Au3SbSn [P2/m, No. 10] | PBEsol | volume: 23 Å³/atom
TlAuSe [P4/mmm], at 15 GPa | PBEsol | volume: 22 Å³/atom
zinc-blende Sn0.5Ge0.5 | MACE-MPA-0 (machine-learned potential) | volume: 28 Å³/atom
AlO4Ta [P-4m2, No. 115], at 4.5 GPa | PBEsol | volume: 10 Å³/atom [expt.: AlO4Ta (C2/m) at ambient pressure: volume = 11.73 Å³/atom (diffraction)]
GeN2Zn [Ima2, No. 46] | PET-OMAD-S (machine-learned potential) | volume: 13 Å³/atom [expt.: GeN2Zn (Pna21): volume = 11.40 Å³/atom (diffraction)]
rock-salt InN | LDA | volume: 12 Å³/atom [expt.: InN (P63mc): volume = 15.39 Å³/atom (diffraction)]
BeSe [Fm-3m, No. 225] | GFN1-xTB (tight binding) | volume: 15 Å³/atom
B2CaCo2O7 [R3c, No. 161] | PBE+U | volume: 14 Å³/atom